With GGA-PBE, we obtain for rock salt hafnium mononitride in No. 225 (on the lattice of ScN) a mean density of states in a window of roughly ±0.2 eV centred on E_F of 0.306 states/eV per atom, a Fermi velocity averaged over the Fermi surface of 10.79 10⁵ m/s, an arithmetic mean of the Voigt and Reuss shear moduli of 164.8 GPa, an isotropic Young's modulus in the Voigt–Reuss–Hill (VRH) scheme of 416.8 GPa, a stiffness matrix element C11 of 646.9 GPa and a stiffness matrix element C12 of 118.8 GPa. Measurements on unstrained HfN (Fm-3m) find a C11 of 679 GPa (295 K, neutron scattering) and a C12 of 119 GPa (295 K, neutron scattering). Measurements on unstrained HfN (fcc, Fm-3m) find a Young's modulus of 530 GPa. Measurements on unstrained HfN (rock salt, Fm-3m) find a shear modulus of 174 GPa.

Calculations on rock-salt LaSb in Fm-3m (at 2 GPa) with TPSS yield a mean density of states in a window of roughly ±0.2 eV centred on E_F of 0.149 states/eV per atom.

Calculations on SiAl7 in No. 123 with optB86b-vdW yield a mean density of states in a window of roughly ±0.2 eV centred on E_F of 0.375 states/eV per atom.

With GGA-PBEsol, we obtain for Cd2AsI in No. 187 (at 2 GPa) a mean density of states in a window of roughly ±0.2 eV centred on E_F of 0.250 states/eV per atom and a Fermi velocity averaged over the Fermi surface of 5.453 10⁵ m/s.